With HSE06, we obtain for PbHfO$_{3}$ (lead hafnium oxide) in I4/mcm, No. 140 a density of 10.47 g/cm^3, an average nearest-neighbour interatomic distance of 2.188 angstrom, an a of 5.764 angstrom, a lattice parameter c of 8.284 angstrom and an average Pb-site bond length (8 nearest neighbors) of 2.766 angstrom.
With HSE06, we obtain for Ag$_{2}$AlInO$_{4}$ in P2/m, No. 10 a density of 6.810 g/cm^3, an average nearest-neighbour interatomic distance of 2.002 angstrom, an a of 5.400 angstrom, a b lattice parameter of 3.080 angstrom, a lattice parameter c of 6.453 angstrom and an angle β between the conventional lattice vectors a and c of 106.7 deg.
With PBEsol, we obtain for SrWNiAs$_{2}$ in I-4m2, No. 119 a density of 8.132 g/cm^3, an average nearest-neighbour interatomic distance of 2.608 angstrom, an a of 3.955 angstrom, a lattice parameter c of 12.53 angstrom and an average W-site bond length (4 nearest neighbors) of 2.441 angstrom.
Calculations on Co$_{3}$PdNi$_{2}$ in P3m1, No. 156 with PBEsol yield a density of 9.867 g/cm^3, an average nearest-neighbour interatomic distance of 2.440 angstrom, an a of 2.525 angstrom, a lattice parameter c of 12.21 angstrom and an average Pd-site bond length (12 nearest neighbors) of 2.580 angstrom.
Calculations on CH$_{3}$N$_{3}$O$_{2}$Se in P-1, No. 2 with HSE06+D3 yield a density of 2.313 g/cm^3, an average nearest-neighbour interatomic distance of 1.267 angstrom, an a of 5.804 angstrom, a b lattice parameter of 6.061 angstrom, a lattice parameter c of 7.812 angstrom and an average Se-site bond length (2 nearest neighbors) of 1.610 angstrom.
With r2SCAN+D3(BJ), we obtain for Al$_{3}$B$_{3}$N$_{5}$Sb in Cm, No. 8 a density of 2.895 g/cm^3, an average nearest-neighbour interatomic distance of 1.645 angstrom, an a of 14.99 angstrom, a b lattice parameter of 2.854 angstrom, a lattice parameter c of 10.62 angstrom and an angle β between the conventional lattice vectors a and c of 129.6 deg.
Calculations on monoclinic nickel(II) tungstate with r²SCAN yield a density of 7.968 g/cm^3, an average nearest-neighbour interatomic distance of 1.883 angstrom, an a of 4.586 angstrom, a b lattice parameter of 5.663 angstrom, a lattice parameter c of 4.920 angstrom and an angle β between the conventional lattice vectors a and c of 90.06 deg. Experimentally, it has a = 4.599, c = 4.907 Å (monoclinic wolframite, diffraction, on the paper's own axes).
Calculations on La$_{6}$GePb$_{2}$ in Amm2, No. 38 with r²SCAN yield a density of 7.430 g/cm^3, an average nearest-neighbour interatomic distance of 3.176 angstrom, an a of 4.517 angstrom, a b lattice parameter of 14.84 angstrom, a lattice parameter c of 8.805 angstrom and an average Pb-site bond length (9 nearest neighbors) of 3.437 angstrom.
Calculations on ZrAu$_{7}$ in Fm-3m, No. 225 with r²SCAN yield a density of 16.83 g/cm^3, an average nearest-neighbour interatomic distance of 2.949 angstrom, an a of 8.341 angstrom and an average Au-site bond length (12 nearest neighbors) of 2.949 angstrom.
With r²SCAN, we obtain for ZnCdVN$_{3}$ in Cm, No. 8 a density of 5.849 g/cm^3, an average nearest-neighbour interatomic distance of 1.904 angstrom, an a of 5.748 angstrom, a b lattice parameter of 9.853 angstrom, a lattice parameter c of 10.86 angstrom and an angle β between the conventional lattice vectors a and c of 90.38 deg.
With r²SCAN, we obtain for GaAl$_{4}$P$_{4}$As in R3m, No. 160 a density of 2.992 g/cm^3, an average nearest-neighbour interatomic distance of 2.374 angstrom, an a of 3.895 angstrom, a lattice parameter c of 47.72 angstrom and an average As-site bond length (4 nearest neighbors) of 2.424 angstrom.
With PBEsol, we obtain for SiGe2 in Fddd a density of 5.521 g/cm^3, an average nearest-neighbour interatomic distance of 2.653 angstrom, an a of 5.515 angstrom, a b lattice parameter of 8.159 angstrom, a lattice parameter c of 9.269 angstrom and an average Si-site bond length (10 nearest neighbors) of 2.879 angstrom.
Calculations on Ga$_{3}$AlNP$_{3}$ in R3m, No. 160 with r²SCAN yield a density of 3.944 g/cm^3, an average nearest-neighbour interatomic distance of 2.208 angstrom, an a of 3.709 angstrom, a lattice parameter c of 36.38 angstrom and an average P-site bond length (4 nearest neighbors) of 2.319 angstrom.
With PBEsol, we obtain for Ti$_{2}$Ag in Cmcm, No. 63 a density of 6.877 g/cm^3, an average nearest-neighbour interatomic distance of 2.783 angstrom, an a of 4.127 angstrom, a b lattice parameter of 12.60 angstrom and a lattice parameter c of 3.782 angstrom.
With PBEsol, we obtain for Ca2Pd2Al in Fdd2 a density of 4.963 g/cm^3, an average nearest-neighbour interatomic distance of 2.707 angstrom, an a of 9.914 angstrom, a b lattice parameter of 15.19 angstrom, a lattice parameter c of 5.687 angstrom and an average Ca-site bond length (15 nearest neighbors) of 3.357 angstrom.
With PBEsol, we obtain for Na$_{2}$HgMnCl$_{6}$ in R3, No. 146 a density of 3.636 g/cm^3, an average nearest-neighbour interatomic distance of 2.556 angstrom, an a of 6.780 angstrom and an average Hg-site bond length (6 nearest neighbors) of 2.689 angstrom.